Simulation summary

Al5PAsSb3 in Imm2, (010)-oriented surface, 4.2-Å-thick slab | SOGGA (remark: doubtful: it includes the strain energy of another functional's geometry) | surface energy: 0.61 J m⁻²
V2Ca2O7 in C2/m, (110)-oriented surface, 5.6-Å-thick slab | GW (G0W0@PBE) | calculated band-gap energy: 6.86 eV; vs experiment: bulk V2Ca2O7 (P-1): band gap = 2.67 eV (powder, UV-visible absorption edge)
Hf5Ga2N3 in R-3m, neutral Hf interstitial, 40-atom cell | DFT (PBEsol) | density of states within about 0.4 eV of the Fermi energy: 0.387 states/eV per atom
AsSe2 in C2/m, sheet, 1 layer | rVV10 | CBM depth below vacuum: 4.35 eV
Zn2RuTi3, slab cut parallel to the (101) plane, slab thickness ca. 9 Å, Miller indices {310} in the underlying cubic lattice, Hf substitution at the outermost Ti positions | WC | density of states within about 0.2 eV of the Fermi energy: 0.789 states/eV per atom | spin polarisation of the electronic states near the Fermi level: 0.04 % | largest local magnetic moment (spin contribution): 0.743 Bohr magnetons
In3Si3PTe8 in P1, close dopant pair | rMS-RPBEl (remark: doubtful: it includes the strain energy of another functional's geometry) | E_int of the pair (< 0 for attraction): 0.047 eV
CaPdAs2 in Cmcm, (001) surface, 9.3 Å film | HSE03 | density of states within about 0.2 eV of the Fermi energy: 0.464 states/eV per atom
Cd2MgS3 in Cm, neutral Cd vacancy defect (VCd) (site 4 of 4), periodic cell with 36 atoms | AM05 (remark: doubtful: the moment doesn't fit the electron count, so bands are partly filled on this k-mesh) | net magnetic moment of the simulation cell (spin only): 1.557 Bohr magnetons | largest local magnetic moment (spin contribution): 0.179 Bohr magnetons